Q: What does PET-MAD-S 1.6+D3(BJ) (machine-learned potential) give for AlSiGe₂C₃N [Pm]?
A: The atomic volume is 11.1 Å^3/atom.

Task: estimate the DFT-r2SCAN result for TiMo₄Co [C2/m].
Answer: atomic volume 15.0 Å^3/atom

Q: What does DFT-PBEsol give for Li3NbO4 [I-43m]?
A: The atomic volume is 9.2 Å^3/atom.
In experiments on Li3NbO4 (I-43m), the volume is 9.30 Å³/atom (295 K, diffraction).

Task: estimate the DFT-PBEsol result for Ba₂RuFeO₆ [Fm-3m] (-1.5% axial strain in the [111] direction).
Answer: atomic volume 12.5 Å^3/atom

Q: What does PET-OMAD-S+D3(BJ) (machine-learned potential) give for AgCd2GaS4 [Pmn21] (-1.2% uniaxial strain along [001])?
A: The atomic volume is 22.1 Å^3/atom.
In the lab, unstrained AgCd2GaS4 (Pmn21) shows a volume of 23.30 Å³/atom (293 K, diffraction).

Q: What does DFT-r2SCAN give for KRbMnF₅ [Pmmm]?
A: The atomic volume is 17.8 Å^3/atom.

Task: estimate the PET-MAD-S 1.6+D3(BJ) (machine-learned potential) result for GaAl₃SbPAs₂ [Imm2] (100% unlike-species pairs, Imm2 ordering).
Answer: atomic volume 23.4 Å^3/atom

Q: What does SOGGA11 give for CrRhAs [P-62m] (↑↑ spin arrangement)?
A: The atomic volume is 15.6 Å^3/atom.
When CrRhAs (P-62m) is measured, the volume is 14.58 Å³/atom (diffraction).

Task: estimate the SevenNet-l3i5+D3(BJ) (machine-learned potential) result for ordered InSb₀.₅As₀.₅ [P-4m2] (-0.5% axial strain in the [110] direction).
Answer: atomic volume 31.7 Å^3/atom

Q: What does DFT (LDA) give for In₆AsN₅ [P31m]?
A: The atomic volume is 16.9 Å^3/atom.

Q: What does MS-B86bl give for Lu₃As₂Se [P-3m1] (remark: doubtful: the cell isn't fully relaxed)?
A: The atomic volume is 22.6 Å^3/atom.

Task: estimate the vdW-DF result for CoNi₃Si₈ [Cmmm].
Answer: atomic volume 14.0 Å^3/atom

Task: estimate the rVV10 result for C₇H₈O₂Te [P-1].
Answer: atomic volume 10.6 Å^3/atom

Task: estimate the DFT-r2SCAN result for RbNaPo [P4/nmm].
Answer: atomic volume 40.0 Å^3/atom

Q: What does DFT-PBEsol give for Ge2ZrSnO6 [Pm]?
A: The atomic volume is 13.7 Å^3/atom.

Q: What does DFT-r2SCAN give for BaAu5 [P6/mmm]?
A: The atomic volume is 23.3 Å^3/atom.
Experimentally, it has a volume of 21.23 Å³/atom (diffraction).

Task: estimate the BEEF-vdW result for CO₂ [P4₂/mnm] (pressurized to 4 GPa).
Answer: atomic volume 12.8 Å^3/atom
In experiments on CO2 (Pa-3) at ambient pressure, the volume is 14.82 Å³/atom (150 K, diffraction).

Q: What does DFT-r2SCAN give for Cd₅Hg₂Te₇ [R3m]?
A: The atomic volume is 35.4 Å^3/atom.

Task: estimate the DFT-PBEsol result for LaCdSbS [R-3m].
Answer: atomic volume 27.7 Å^3/atom

Q: What does r2SCAN+D3(BJ) give for AgSe₂O₅ [C2/c] (ε_biax = -4.5% in the (001) plane)?
A: The atomic volume is 14.5 Å^3/atom.

Q: What does MEAM (force field) give for CrCo₂ [Cm] (pressurized to 8 GPa)?
A: The atomic volume is 10.8 Å^3/atom.

Task: estimate the DFT-r2SCAN result for LuTe [P6₃/mmc].
Answer: atomic volume 27.4 Å^3/atom
Experiment gives LuTe (Fm-3m) a volume of 26.48 Å³/atom (diffraction).

Q: What does DFT-r2SCAN give for HfMoW₂O₁₀ [Cm]?
A: The atomic volume is 13.7 Å^3/atom.

Q: What does DFT-PBEsol give for Ta₃VCo₂ [Fmm2] (+1.5% axial strain in the [001] direction)?
A: The atomic volume is 14.5 Å^3/atom.

Task: estimate the PET-OMAD-S (machine-learned potential) result for MoNi4 [I4/m] (+1% biaxial strain in the (110) plane).
Answer: atomic volume 11.4 Å^3/atom
In experiments on unstrained MoNi4 (I4/m), the volume is 11.66 Å³/atom (diffraction).

Q: What does DFT-PBEsol give for Ba₂VO₃H [Immm] (pressurized to 6 GPa) (remark: doubtful: it relaxed to a cell whose proportions differ from the given one's by over 8%)?
A: The atomic volume is 13.7 Å^3/atom.

Q: What does DFT-r2SCAN give for Co₂Ag₃Al₂ [C2/m] (ε_biax = -1.6% in the (001) plane)?
A: The atomic volume is 14.2 Å^3/atom.

Q: What does DFT-r2SCAN give for InAlO₃ [Pm-3m]?
A: The atomic volume is 9.9 Å^3/atom.

Task: estimate the SCAN result for Mg₄Ge₃Se₅Te₂ [R3m].
Answer: atomic volume 22.7 Å^3/atom

Task: estimate the r2SCAN+D3(BJ) result for HfZrTaTe₆ [Cm].
Answer: atomic volume 29.3 Å^3/atom

Q: What does vdW-DF3-opt2 give for Hf₂C [P-3m1]?
A: The atomic volume is 16.2 Å^3/atom.

Q: What does DFT-r2SCAN give for orthorhombic LaTiO₃ [Pnma]?
A: The atomic volume is 12.3 Å^3/atom.
In the lab, it shows a volume of 12.52 Å³/atom (diffraction).